Ti2O3 (R-3c): calculated and measured properties

Lattice constant a. Calculations give 4.999 Å with DFT-LDA. Measurements give 5.155 Å (corundum) and 5.148 Å (corundum type).

Volume. Calculations give 10.59 Å³/atom with PET-OMat-S (machine-learned potential), 9.935 Å³/atom with DFT-LDA, 9.47 Å³/atom with GFN1-xTB (tight binding), 10.52 Å³/atom with PW91, 9.987 Å³/atom with PBEsol+D3(BJ), 10.16 Å³/atom with PET-OMAD-S (machine-learned potential), 10.55 Å³/atom with SevenNet-l3i5 (machine-learned potential) and 10.31 Å³/atom with r²SCAN. Experiment gives 10.44 Å³/atom (diffraction) and 10.53 Å³/atom (diffraction).

Highest zone-center phonon (calculated without LO-TO splitting). Calculations give 550.5 cm⁻¹ with r²SCAN, 507.9 cm⁻¹ with GFN1-xTB (tight binding), 533.6 cm⁻¹ with PW91, 564.1 cm⁻¹ with DFT-LDA and 533 cm⁻¹ with PET-OMAD-S (machine-learned potential). Experiment gives 564 cm⁻¹ (298 K, Eg mode, Raman) and 567 cm⁻¹ (298 K, Eg mode, Raman).

Band gap. Calculations give 0.00 eV with PBEsol+D3(BJ) and 0.00 eV with HSE03. Experiment gives 0.1 eV (α, approximate value) and 0.2 eV (corundum, approximate, semiconducting phase below 390 K).

Lattice constant c. Calculations give 13.78 Å with DFT-LDA. In the lab it is 13.61 Å (corundum, 296 K, X-ray diffraction).

Density. Calculations give 4.804 g/cm³ with DFT-LDA. Measurements give 4.6 g/cm³ (hexagonal, theoretical density), 4.574 g/cm³ (X-ray), 4.486 g/cm³ (298 K) and 4.49 g/cm³ (corundum).